When Ti₃MoSi₃Ge (space group Pm) is calculated with PBE, the mean distance from the Mo site to its 7 nearest neighbours is 2.621 Å.
As measured, unstrained CdS (wurtzite, P63mc) has a band gap of 2.42 eV (at Γ). When wurtzite CdS (space group P63mc) (+4.5% shear strain between [11-20] and [0001]) is calculated with r2SCAN, the calculated band gap is 1.57 eV.
We ran PET-OMAD-S (machine-learned potential) on SnGe4SiN8 (space group C2/m) and found that its shear modulus (Hill average) is 167.1 GPa and its Young's modulus (Hill average) is 401.1 GPa.
When ordered PbS₀.₂₅Se₀.₇₅ (space group Pmm2) is calculated with HSE06, the calculated smallest direct gap is 0.783 eV.
When EuCuAlF₆ (space group P3̄1c) is calculated with PBE+U, the magnetic moment is 0.78 μB per atom.
When Pt4Pd (space group R-3m) (-0.8% biaxial strain in the (0001) plane) is calculated with EAM (force field), the energy relative to the unstrained cell is 2.154 meV/atom and the mean in-plane stress, positive in tension is -2.921 GPa.
When Ca₃Mn₂O₈ (space group R3̄m) is calculated with PBEsol, the formation energy is -2.34 eV per atom.
When HfMoO₅ (space group C2/m) (-2.4% axial strain along [100] at fixed cross-section) is calculated with PET-OMat-S (machine-learned potential), the lowest optical phonon at the zone centre (negative if imaginary) is -36.09 cm⁻¹.
When unstrained SiC (4H, P63mc) is measured, the band gap is 3.2 eV (300 K). We ran revPBE on 4H-SiC (space group P63mc) (+1.5% biaxial strain in the (0001) plane) and found that its calculated band gap is 2.19 eV.
When SnCSi₂O₈ (space group C2) (biaxial ε∥ = -1.5%, (001) plane) is calculated with LDA (remark: doubtful: it includes the strain energy of another functional's geometry), the energy relative to the unstrained cell is -5.030 meV/atom.
When Ga3PAs2 (space group Imm2) is calculated with HSE06, the calculated smallest direct gap is 1.890 eV.
We ran MACE-MPA-0 (machine-learned potential) on CdSnSb₂ (space group R3m) (uniaxially strained by +1.5% along [11̄00]) and found that its energy relative to the unstrained cell is 0.678 meV/atom and its uniaxial stress, positive in tension is 0.420 GPa.
We ran PBE on a sheet of CoC₂N₂S₂ (in-plane uniaxial ε = +6%, ⊥ shortest lattice translation, other dimensions kept constant) and found that its magnetic moment is 0.14 μB per atom.
When a sheet of BN is calculated with HSE06@PBE, the calculated smallest direct gap is 6.117 eV.
We ran PBE+SOC on NiCu (space group P6̄m2) (remark: doubtful) and found that its magnetic moment is 0.00 μB per atom.
When ordered Sn₀.₁₂₅Ge₀.₇₅Si₀.₁₂₅ (space group R3m) (biaxial ε∥ = +2%, (112̄0) plane) is calculated with WC, the density of states within about 0.2 eV of the Fermi level is 0.045 states/eV per atom, the energy relative to the unstrained cell is 8.369 meV/atom and the mean in-plane stress, positive in tension is 2.581 GPa.
When GaScO₃ (space group I4/mcm) is calculated with PBEsol (remark: doubtful: it includes the strain energy of another functional's geometry), the formation energy is -2.13 eV per atom.
We ran PBE0 on RbBa₂PCl₂ (space group P6̄m2) (at the lattice parameters of CsBa₂PCl₂) and found that its calculated smallest direct gap is 2.542 eV.
We ran PBE on a sheet of tantalum iridium telluride (ε_biax = +1% in plane) and found that its work function is 4.51 eV.
When Fe₄Co₅Ni (space group P4/mmm) (uniaxially strained by +1.5% along [100]) is calculated with PET-OMat-S (machine-learned potential), the energy relative to the unstrained cell is 0.491 meV/atom and the uniaxial stress, positive in tension is 0.967 GPa.
We ran r2SCAN on a sheet of ordered NbSe₀.₅Te₁.₅ and found that its work function is 5.27 eV.
When α-caesium lead iodide (space group Pm3̄m) (under 4 GPa) is calculated with HSE06@PBE, the calculated smallest direct gap is 1.085 eV.
In the lab, unstrained BaTiO3 (P4mm) shows a smallest direct gap of 3.05 eV (298 K, optical absorption). We ran GW (G0W0 from PBE) on tetragonal BaTiO3 (space group P4mm) (-1.5% biaxial strain in the (100) plane) and found that its calculated smallest direct gap is 3.494 eV.
When InAlO₃ (space group R3̄c) is calculated with PBEsol, the elastic Debye temperature is 539.0 K.
As measured, unstrained FeCl2 (R-3m) has a saturation moment per atom of 1.467 μB (single crystal, in a saturating field, 4.2 K, saturation magnetisation above the metamagnetic transition). When iron(II) chloride (space group R3̄m) (biaxial ε∥ = +1.5%, (0001) plane) is calculated with rev-vdW-DF2, the magnetic moment is 1.33 μB per atom.
We ran PBEsol on CaPbSn₂O₆ (space group P4/mmm) and found that its lattice constant a is 4.048 Å, its lattice constant c is 8.100 Å, its density is 7.264 g/cm³ and its mean distance to the nearest neighbour is 2.184 Å.
We ran PBE0@PBE on a sheet of ordered Bi₂Te₀.₅Se₂.₅ and found that its calculated smallest direct gap is 2.289 eV.
When MnZn₄S₅ (space group P3m1) (biaxial ε∥ = -1.6%, (112̄0) plane) is calculated with PBE, the largest spin moment on one atom is 4.283 μB, the energy relative to the unstrained cell is 3.967 meV/atom and the mean in-plane stress, positive in tension is -1.850 GPa.
When YInN₂ (space group P4̄m2) is calculated with PBEsol, the volume is 16.6 Å³ per atom.
Measurements on LiCuVO4 (Imma) find an ordered moment of 0.31 μB (orthorhombically distorted inverse spinel, single crystal, for Cu, elastic neutron diffraction). We ran PBE+U on LiCuVO4 (space group Imma) and found that its largest spin moment on one atom is 0.580 μB.
We ran PET-OMAD-S (machine-learned potential) on ZrSnHf₂Si₂O₁₂ (space group C2) and found that its volume is 20.2 Å³ per atom.
We ran PBE on Pb₃SnTi₂O₉ (space group P4/mmm) and found that its volume is 13.1 Å³ per atom.